* HfPt5 [P2/m]: r²SCAN volume per atom 15.9 Å³ per atom
* FeIn [P4/mmm]: r²SCAN (remark: doubtful: it relaxed to a cell whose proportions differ from the given one's by over 8%; without LO-TO splitting) highest phonon wavenumber at q = 0 (without LO–TO splitting) 199 cm^-1
* ordered Mg0.25Zn0.75S [P-4m2, tetragonal]: PBE0 calculated electronic band gap 4.28 eV; vs experiment: Mg0.25Zn0.75S (alloy, P63mc): band gap 3.95 eV (film, 300 K, optical transmission)
* Al3AsSb2 [P-4m2]: GGA-PBEsol transverse elastic wave velocity in the polycrystal 2.779 km/s, θ_D from the mean sound velocity 307.1 K
* BaNa2La [P4/mmm, tetragonal]: r²SCAN volume per atom 42.9 Å³ per atom
* AgAl5 [P-1, triclinic]: SevenNet-l3i5 (machine-learned potential) Voigt–Reuss–Hill shear modulus 10.21 GPa, VRH Young's modulus 29.12 GPa, Voigt-Reuss-Hill Poisson ratio ν_VRH 0.426, isotropic aggregate V_P 4.454 km/s, transverse elastic wave velocity in the polycrystal 1.601 km/s, θ_D from the mean sound velocity 211.2 K
* In5GaP4Sb2 [C222, orthorhombic], +1% uniaxial strain along [010]: r²SCAN minimum optical phonon frequency ω_min at the Γ point (imaginary modes negative) 46.70 cm^-1
* Cs2HgBr [Cmcm, orthorhombic]: HISS (remark: doubtful) electronic DOS in a window of about ±0.2 eV centered on the Fermi energy 0.451 states/eV per atom